First-principles data

Task: estimate the PBEsol result for a sheet of Sc2SeTe2 (remark: doubtful).
Answer: ionization potential 5.36 eV

Task: estimate the PBEsol result for hcp copper [P6$_3$/mmc] (3 GPa).
Answer: theoretical energy gap 0.00 eV
In experiments on Cu (Fm-3m) at ambient pressure, the band gap is 0 eV (a metal, no gap).

Q: What does r2SCAN+SOC give for a 2D sheet of NbWS$_2$Se$_2$ (biaxial in-plane strain ε = +1.5%)?
A: The electronic density of states near the Fermi level (within about 0.2 eV) is 0.456 states/eV per atom.

Task: estimate the CHGNet 0.3.0 (machine-learned potential) result for monoclinic CoNiO$_2$ [P2/m] (remark: doubtful).
Answer: average volume per atom 9.6 A^3/atom